{"formula": "SnWO5", "sg": "Pmn21", "case": "uniaxial ε_[001] = -3.6%, ε⊥ = 0", "xc": "PET-OMat-S (machine-learned potential)", "remark": "doubtful", "elastic strain energy [meV/atom]": 13.60, "applied uniaxial stress (σ > 0 for tension) [GPa]": -8.743}
{"formula": "MoReS4", "sg": "P-6m2", "xc": "DFT (LDA)", "remark": "doubtful: it includes the strain energy of another functional's geometry", "E_f [eV/atom]": -0.72}
{"formula": "ordered InP0.5As0.25Sb0.25", "sg": "P-4m2", "case": "under biaxial strain of -0.75% in the (001) plane", "xc": "PW91", "V/N [Å³/atom]": 29.1}
{"formula": "cubic perovskite SrZrO3", "xc": "DFT-PBE", "computed smallest direct gap [eV]": 3.669}
{"formula": "rhombohedral LaAlO3", "case": "uniaxial ε_[0001] = +3%, ε⊥ = 0", "experiment": "unstrained LaAlO3 (R-3c): band gap 5.6 eV (single crystal, optical measurement)", "xc": "HSE06+D3(BJ)", "computed energy band gap [eV]": 5.47}
{"formula": "LaS", "sg": "Fm-3m", "case": "on the lattice of LaSe", "xc": "DFT-PBEsol", "D(E) averaged from about 0.2 eV below to about 0.2 eV above EF [states/eV per atom]": 0.627, "mean Fermi velocity ⟨vF⟩ [10⁵ m/s]": 6.489}
{"formula": "YSi2NbO8", "sg": "I-4", "xc": "DFT-PBE", "unit-cell parameter a [Å]": 4.770, "c [Å]": 10.77, "density [g/cm3]": 4.959, "⟨dNN⟩ [Å]": 1.754, "shortest center-to-vertex distance in the O coordination polyhedron [Å]": 1.670, "longest O–neighbour distance in the first coordination sphere [Å]": 1.682}
{"formula": "HfSnSiGeO8", "sg": "I-4m2", "xc": "MACE-MPA-0 (machine-learned potential)", "lowest optical phonon frequency at Γ (imaginary shown as negative) [cm-1]": 102.2}
{"formula": "InB3P2Sb2", "sg": "R3m", "xc": "SevenNet-0 (machine-learned potential)", "c44 [GPa]": 19.44, "Poisson's ratio from the Hill-averaged bulk and shear moduli": 0.355, "empirically estimated Vickers hardness [GPa]": 4.197, "longitudinal acoustic velocity (polycrystalline average) [km s⁻¹]": 4.892, "isotropic aggregate VS [km s⁻¹]": 2.317, "Debye characteristic temperature from elastic data [K]": 295.4}
{"formula": "ZrS2", "case": "sheet", "xc": "GFN1-xTB (tight binding)", "computed energy band gap [eV]": 1.08}
{"formula": "Co6Ag", "sg": "P-3m1", "xc": "EAM (force field)", "remark": "without LO-TO splitting", "top zone-centre optical mode [cm-1]": 317}
{"formula": "Sn2CO2", "case": "2D sheet, biaxial in-plane strain ε = +1.5%", "xc": "WC", "lowest optical phonon frequency at Γ (imaginary shown as negative) [cm-1]": 108.4}
{"formula": "Sn4S5Te3", "sg": "Cm", "xc": "DFT-PBEsol", "E_f [eV/atom]": -0.27}
{"formula": "orthorhombic MgSiN2", "xc": "DFT-PBE", "V/N [Å³/atom]": 10.8}
{"formula": "ZnS", "sg": "P63mc", "experiment": "volume 19.78 Å³/atom (16-layer polytype, diffraction)", "xc": "DFT-r2SCAN", "V/N [Å³/atom]": 19.6}
{"formula": "ordered AlP0.5As0.5", "sg": "P3m1", "case": "constrained to the Ga2PAs lattice", "xc": "B3LYP", "computed smallest direct gap [eV]": 3.230}
{"formula": "LaPb3", "sg": "Pm-3m", "case": "constrained to the LaSn3 lattice", "xc": "DFT-PBE", "D(E) averaged from about 0.2 eV below to about 0.2 eV above EF [states/eV per atom]": 0.654}
{"formula": "ScN", "sg": "P63/mmc", "case": "relaxed from the NiAs structure type", "xc": "DFT (LDA)", "remark": "doubtful: it includes the strain energy of another functional's geometry", "ΔE relative to the B1 phase [meV/atom]": 360.1}
{"formula": "CrFePtPd", "sg": "Pmm2", "case": "[001]–[010] shear strain: +3.38%", "xc": "DFT-PBEsol", "⟨dNN⟩ [Å]": 2.622, "shortest center-to-vertex distance in the Fe coordination polyhedron [Å]": 2.620, "longest Fe–neighbour distance in the first coordination sphere [Å]": 2.698}
{"formula": "L12 Pd3Fe", "experiment": "saturation moment per atom 1.147 μB (experimental moment per unit cell)", "xc": "DFT-PBEsol", "magnetization M [μB/atom]": 1.07}
{"formula": "In4Ga3P6As", "sg": "R3m", "xc": "PET-OMat-S (machine-learned potential)", "bulk modulus [GPa]": 62}
{"formula": "ordered Hf0.75Ti0.25O2", "sg": "I-42m", "xc": "DFT-r2SCAN", "average electron effective mass [m₀]": 2.99}
{"formula": "Cu3Se2Te", "sg": "P3m1", "case": "biaxially strained by +2% in the (0001) plane, cell otherwise fixed", "xc": "DFT-PBEsol", "D(E) averaged from about 0.4 eV below to about 0.4 eV above EF [states/eV per atom]": 0.353, "elastic strain energy [meV/atom]": 7.357, "average in-plane stress (tensile positive) [GPa]": 2.886}
{"formula": "BaSrHfNbO6", "sg": "F-43m", "xc": "DFT-PBE", "E_f [eV/atom]": -3.10}